{"compound": "C3H5AuClN", "space_group": "P21/m", "method": "DSH", "calculated minimum direct band gap [eV]": 6.859}
{"compound": "ScInGa2S6", "space_group": "Imm2", "method": "r2SCANh", "calculated minimum direct band gap [eV]": 1.141}
{"compound": "Ga3PO7", "space_group": "R3m", "method": "r²SCAN", "calculated minimum direct band gap [eV]": 4.149}
{"compound": "C2H8CdI2N4S2", "space_group": "P2_1/c", "method": "DD-RSH-CAM", "calculated minimum direct band gap [eV]": 5.689, "expt.": "optical gap 3.83 eV (ultraviolet cut-off of the transmission spectrum)"}